PBE+D3(BJ) predicts that Bi₄Se₅S (Pm, no. 6) has a ρ of 7.542 g cm⁻³, an avg. NN distance rNN of 2.862 angstrom, a lattice parameter a of 7.140 angstrom, a lattice constant b of 4.124 angstrom, a unit-cell edge length c of 9.733 angstrom and a β (conventional cell) of 104.0 °.
HSE06@PBE predicts that the (101̄0) surface plane of wurtzite gallium(III) antimonide (P6₃mc, no. 186) (film thickness 11.2 Å) has a computed band gap of 0.9 eV. In experiments on GaSb (P63mc), the band gap is 0.84 eV (nanostructure, monochromated valence EELS onset).
rev-vdW-DF2 gives Ge₂SSe (P2₁/m, no. 11) a directional harmonic mean hole mass ⟨1/mh*⟩⁻¹ of 0.480 m₀.
PBEsol gives substitutional P on the Si site (P_Si) (site 1 of 3) in 6H-carborundum (P6₃mc, no. 186) (1-in-24 replacement) a lattice parameter a of 3.082 angstrom, a unit-cell edge length c of 15.09 angstrom, an average distance from the dopant site to its 4 nearest neighbors of 1.833 angstrom and a volume change per atom of -0.453 %.
PBEsol+D3(BJ) predicts that AlIn₂P₃ (Cc, no. 9) has a computed band gap of 1.4 eV.
revPBE gives the (010) surface plane of IrTiO₄ (Cmmm, no. 65) (film thickness 12.9 Å) an E_vac − EF of 5.8 eV.
PBE predicts that the neutral N vacancy (V_N) (next to 6 Ti) in SnTi₂CN₂ (P3m1, no. 156) (24 atoms per supercell) has a DOS within ~0.4 eV of EF of 0.352 states/eV per atom.
r²SCAN gives substitutional vanadium on the W site in 2H-tungsten(IV) selenide (25% V-doped, under -0.5% (0001) epitaxial strain) a net spin magnetic moment per cell of 0.968 μB and a highest spin moment of any atom of 1.070 μB.